Calculated properties

When NiWO4 [Cmmm] (spins alternating (001) planes) is calculated with DFT (LDA), the max. atomic spin moment ms is 1.034 μ_B. Measurements on NiWO4 (P2/c) find an ordered moment of 2.25 μB (single crystal, for Ni, single-crystal neutron diffraction).

When D023 MnPd3 [I4/mmm] (spins ferromagnetic) is calculated with DFT (r2SCAN), the max. atomic spin moment ms is 4.311 μ_B. Experimentally, MnPd3 (long-period Cu3Au-type superlattice, I4/mmm) has an ordered moment of 4.1 μB (powder, for Mn, neutron diffraction).

We ran DFT-PBEsol on antifluorite K2ReBr6 [Fm-3m] (+2.4% biaxial strain in the (001) plane) (remark: not the ground state) and found that its max. atomic spin moment ms is 2.165 μ_B.

When Li2Rh2NiSi2 [Pbam] is calculated with DFT-PBE, the max. atomic spin moment ms is 0.000 μ_B.